Computed values

| Compound | Space group | Case | Theory | Remark | Result | experiment |
|---|---|---|---|---|---|---|
| Au3CuIn | Pmmn | (1 0 0) facet, d_slab = 8.3 Å | hybrid DFT (HSE06) | - | work function Φ 4.45 eV | - |
| Fe5Al8 | I-43m | - | PBEsol+DMFT | - | largest lasting magnetic moment of any d shell in the paramagnetic regime 1.298 Bohr magnetons; largest instantaneous d-shell magnetic moment 2.049 Bohr magnetons | - |
| Rb3NaRu2O8 | P-3m1 | N_O center (2-fold site), site fraction 1/24 | DFT (r2SCAN) | - | net magnetic moment of the simulation cell (spin only) 11 Bohr magnetons; maximum local spin moment 1.099 Bohr magnetons | - |
| HfZr3P4 | Pm-3m | P_Hf[0] center, 32-atom host supercell | r2SCAN+SOC | - | average DOS within approximately ±0.4 eV of the Fermi level 0.446 states/eV per atom | - |
| HfPtGe | P-62m | (10-10) facet, d_slab = 11.6 Å | hybrid DFT (HSE06) | - | computed band-gap energy 0.00 eV | - |
| SrScAgSeTe2 | Cmcm | - | hybrid DFT (HSE06) | - | computed widest gap in the density of states around EF 1.314 eV; computed electronic gap between occupied and empty levels 1.314 eV | - |
| Na3WO3F3 | R3 | - | PET-MAD-S 1.6 (machine-learned potential) | - | bulk elastic modulus 52 GPa | - |
| Rb2NiCl5 | I4mm | (1 0 0) facet, d_slab = 14.1 Å | HISS | - | conduction band minimum below the vacuum level 6.04 eV | - |
| MgY3Ir2RhZn2 | Amm2 | (0 1 0) facet, d_slab = 18.5 Å | DFT (r2SCAN) | - | specific surface energy 1.51 J/m^2 | - |
| Zr2TaRh | P4/mmm | - | DFT-PBEsol | without LO-TO splitting | highest optical phonon frequency at Γ 213 cm-1 | - |
| NiBi3 | Pnma | (0 1 0) facet, d_slab = 6.1 Å | DFT (LDA) | - | computed band-gap energy 0.00 eV | bulk NiBi3 (Pnma): band gap = 0 eV (a metal, no gap) |
| AlB2N3 | Pm | Va_Al[0] center (site 1 of 2), 48-atom host supercell | MGGAC | - | net magnetic moment of the simulation cell (spin only) 2.994 Bohr magnetons; maximum local spin moment 0.615 Bohr magnetons | - |